{"compound": "MgHg2N2", "space_group": "P-3m1", "method": "GGA-PBE", "volume [Å³/atom]": 14.7}
{"compound": "Fe2Co3PtNi2", "space_group": "Pmmm", "system": "-3% isotropic strain within the (001) plane", "method": "EAM (force field)", "energy relative to the unstrained cell [meV/atom]": 9.734, "mean in-plane stress, positive in tension [GPa]": -5.147}
{"compound": "Zr3CN", "space_group": "R3c", "system": "+3.6% isotropic strain within the (0001) plane", "method": "GGA-PBE", "density of states within about 0.2 eV of the Fermi level [states/eV per atom]": 0.817, "energy relative to the unstrained cell [meV/atom]": 43.56, "mean in-plane stress, positive in tension [GPa]": 12.22}
{"compound": "SrHgPI", "space_group": "Pmm2", "method": "GGA-PBE", "remark": "doubtful", "mean electronic relative permittivity": 7.269, "long-wavelength refractive index (mean over directions)": 2.696}
{"compound": "MgZn2O3", "space_group": "Imm2", "method": "GGA-PBEsol", "volume [Å³/atom]": 11.9}
{"compound": "GeZnO2", "space_group": "P3m1", "method": "GGA-PBE", "density [g/cm³]": 4.437, "mean distance to the nearest neighbour [Å]": 1.987, "lattice constant a [Å]": 3.252, "mean distance from the Ge site to its 4 nearest neighbours [Å]": 2.376}
{"compound": "In6GaAlN8", "space_group": "Pm", "system": "-0.5% isotropic strain within the (001) plane", "method": "GGA-PBE", "energy relative to the unstrained cell [meV/atom]": 0.655, "mean in-plane stress, positive in tension [GPa]": -1.288}
{"compound": "Li2NaAs", "space_group": "Fm-3m", "method": "PW91", "energy of formation [eV/atom]": -0.62}
{"compound": "AlGa3O6", "space_group": "Cm", "method": "GGA-PBE", "calculated smallest direct gap [eV]": 2.667, "experimental value": "Al0.5Ga1.5O3 (alloy, monoclinic beta, C2/m): band gap = 5.15 eV (film, XPS energy loss onset)"}
{"compound": "SnSiGe2", "space_group": "I-42d", "method": "r²SCAN", "remark": "doubtful", "mean electron mass [m_e]": 0.26}
{"compound": "Sr2AlTaO6", "space_group": "P4/mmm", "system": "-1% uniaxial strain along [100]", "method": "PET-MAD-S 1.6 (machine-learned potential)", "energy relative to the unstrained cell [meV/atom]": 1.231, "uniaxial stress, positive in tension [GPa]": -3.326}
{"compound": "Pb2SeTe", "space_group": "R-3m", "system": "(0001) in-plane biaxial strain of +1%, no out-of-plane cell relaxation", "method": "GFN1-xTB (tight binding)", "remark": "without LO-TO splitting", "top optical phonon [cm-1]": 164}
{"compound": "BiRuSc2O6", "space_group": "R3", "method": "SevenNet-l3i5 (machine-learned potential)", "lowest optical phonon at the zone centre (negative if imaginary) [cm⁻¹]": 95.64}
{"compound": "B1 neodymium monosulfide", "system": "under uniaxial strain of +1.2% in the [001] direction", "method": "CHGNet 0.3.0 (machine-learned potential)", "remark": "without LO-TO splitting", "top optical phonon [cm-1]": 179}
{"compound": "CaSrHfTiO6", "space_group": "Pmm2", "method": "GGA-PBEsol", "calculated smallest direct gap [eV]": 2.926}
{"compound": "Tl2CoGaF7", "space_group": "Imma", "method": "PBE+U", "net moment [μB/atom]": 0.00}